First-principles data

CaPdPO6 (P312) | SevenNet-0 (machine-learned potential) | formation enthalpy: -1.6 eV atom⁻¹
GeTiO3 (P4mm) | PBEsol (remark: doubtful) | me*: 1.17 mₑ
Co4AsP3Se4 (Cm) | PBEsol | computed energy band gap: 0.0 eV
Nb2AlC MAX phase (P63/mmc) | r2SCAN-L | mean density of states in a window of roughly ±0.2 eV centred on EF: 0.391 states/eV per atom
Co2Pt2NiAl5 (Amm2), +2.4% uniaxial strain along [010], other dimensions held | PBEsol | ⟨dNN⟩: 2.484 Å | minimum distance from Pt to its nearest neighbors: 2.586 Å | longest Pt–neighbour distance in the first coordination sphere: 3.056 Å
PbFI, isolated sheet, uniaxial strain of +1% in the sheet plane, transverse to the shortest primitive vector | N12-SX | ionisation energy: 7.0 eV
KSc2NbO6 (C2/m) | SevenNet-0 (machine-learned potential) | formation enthalpy: -2.9 eV atom⁻¹
UCu2Si2 (I4/mmm) | HISS | computed energy band gap: 0.0 eV; vs experiment: band gap = 0 eV (a metal, no gap)
Ni3AgCu2Al2 (R3m), lattice parameters set to Ni3AgCu2Sn2 values | HSE06 | computed energy band gap: 0.0 eV
CdNiOS (P4/nmm) | CHGNet 0.3.0 (machine-learned potential) | lowest zone-center optical phonon frequency (negative if imaginary): -41.70 cm^-1
Sc2PSe (Pmmn) | PBEsol | Debye temperature from elastic constants: 468.2 K
trigonal Se (P3121), [11-20], [0001] shear strain component = +4.5% | r2SCAN+D3(BJ) (remark: doubtful: it relaxed to a cell whose proportions differ from the given one's by over 8%) | directionally averaged hole effective mass (harmonic mean): 0.320 mₑ | median of the optical transition energies: 3.386 eV | energy difference ΔE with respect to the unstrained lattice: 3.754 meV per atom | σ_shear: 0.979 GPa; vs experiment: unstrained Se (trigonal, P3121): hole mass = 1.4 m_e (density-of-states)